Computed values

[HSE] rhombohedral ordered Na0.5Li0.5CaCl3 (No. 146), m/n superlattice, m = 2, n = 2: density = 2.123 g/cm³, mean distance to the nearest neighbour = 2.642 Å, lattice constant a = 6.847 Å, lattice constant c = 37.31 Å, mean distance from Li to its 6 nearest neighbours = 2.691 Å, mean distance from Na to its 6 nearest neighbours = 2.805 Å
[r²SCAN] monoclinic Ni1 Rh1 Ta2 (No. 10), m/n superlattice, m = 4, n = 4: volume = 14.9 Å³ per atom
[r²SCAN] orthorhombic Ag1 Cs1 F5 K1 (No. 25), m/n superlattice, m = 2, n = 2: mean distance from K to its 10 nearest neighbours = 2.980 Å
[SCAN+rVV10] Hf4MnFeIr2 (P4/mmm), 1 + 1 superlattice: density of states within about 0.4 eV of the Fermi level = 0.347 states/eV per atom, spin polarisation near the Fermi level = 30.52 %, largest spin moment on one atom = 1.554 μB
[HSE] TaTiSi2 (Pmc21), 2 + 2 superlattice (remark: doubtful: it includes the strain energy of another functional's geometry): formation energy = -0.67 eV per atom
[r²SCAN] monoclinic Co1 Fe3 Pd2 (No. 10): magnetic moment = 1.89 μB per atom
[mTASK] monoclinic Bi1 Nb1 O4 (No. 13): electron effective mass = 1.36 electron masses
[r²SCAN] hexagonal Ag1 As1 Eu1 (No. 194): magnetic moment = 2.33 μB per atom; vs expt.: saturation moment per atom 2.25 μB (single crystal, in a saturating field, along c, 2 K, dc magnetization at 9 T)
[SevenNet-0 (machine-learned potential)] cubic Au1 Cr3 (No. 223): formation energy = 0.29 eV per atom
[PET-OMAD-S (machine-learned potential)] cubic Rh3 Sn1 (No. 221): shear modulus (Hill average) = 91.37 GPa, Young's modulus (Hill average) = 240.7 GPa, elastic constant C11 = 295.4 GPa, elastic constant C12 = 181.9 GPa, elastic constant C44 = 125.7 GPa, Poisson's ratio (Hill average) = 0.317
[HSE] orthorhombic Au1 Cs1 Se1 (No. 63): calculated band gap = 2.60 eV
[GGA-PBEsol] LuScSe4 (P4/nmm), 4 + 4 superlattice: density of states within about 0.4 eV of the Fermi level = 0.168 states/eV per atom